DFT results

Q: What does rigid-ion Morse (force field) give for Cr3FeO6 (R3) (-3% biaxial strain in the (0001) plane)?
A: The V/N is 9.4 Å³/atom.

Q: What does PBE+D3(BJ) give for monoclinic NbMoS₄ (Pm)?
A: The V/N is 17.6 Å³/atom.

As measured, unstrained Ni (Fm-3m) has a volume of 10.94 Å³/atom (293 K, diffraction).
Task: estimate the MACE-MPA-0 (machine-learned potential) result for γ-nickel (under uniaxial strain of +1.6% in the [001] direction).
Answer: V/N 11.0 Å³/atom

Q: What does DFT (PBEsol) give for orthorhombic LaBi₂ (Cmce)?
A: The V/N is 31.8 Å³/atom.

Q: What does rVV10 give for SnPtS2Se2 (C2/m)?
A: The V/N is 23.8 Å³/atom.

Measurements on Ta (Im-3m) find a volume of 18.06 Å³/atom (diffraction).
Task: estimate the DFT (PBE) result for Ta (Im-3m).
Answer: V/N 18.3 Å³/atom

Q: What does DFT (r2SCAN) give for GeAs2S2Te2 (Imm2)?
A: The V/N is 25.3 Å³/atom.

Measurements on unstrained Si (Fd-3m) find a volume of 20.02 Å³/atom (298 K, diffraction).
Q: What does SCC-DFTB (tight binding) give for R8 silicon (R3̄) ((0001) biaxial strain, ε = +2%)?
A: The V/N is 18.6 Å³/atom.

Measurements on unstrained ZnS (F-43m) find a volume of 19.09 Å³/atom (diffraction).
Q: What does DFT (PBE) give for sphalerite (zinc sulfide) (under uniaxial strain of -0.8% in the [110] direction)?
A: The V/N is 20.2 Å³/atom.

Q: What does GFN1-xTB (tight binding) give for Ga2InP2As (Imm2) (-2.4% uniaxial strain along [100])?
A: The V/N is 23.4 Å³/atom.

Q: What does DFT (PBE) give for orthorhombic Ba₃HfTi₂O₉ (Amm2)?
A: The V/N is 13.7 Å³/atom.

Task: estimate the PET-OMat-S (machine-learned potential) result for monoclinic Al₅BN₃P₃ (Cm) (pressurized to 3 GPa).
Answer: V/N 13.8 Å³/atom

Q: What does PET-OMat-S+D3(BJ) (machine-learned potential) give for AgCu5Cl6 (P3m1) (-0.75% uniaxial strain along [11-20])?
A: The V/N is 19.7 Å³/atom.

Q: What does CHGNet 0.3.0 (machine-learned potential) give for rhombohedral LiLa₂FeO₆ (R3̄) ((0001) biaxial strain, ε = -1.2%)?
A: The V/N is 11.6 Å³/atom.

Task: estimate the DFT (LDA) result for monoclinic CoNi₂B₃ (C2/m) (pressurized to 6 GPa).
Answer: V/N 7.4 Å³/atom

Task: estimate the revPBE result for rhombohedral LaYAl₂O₆ (R32) ((0001) biaxial strain, ε = -1%).
Answer: V/N 10.8 Å³/atom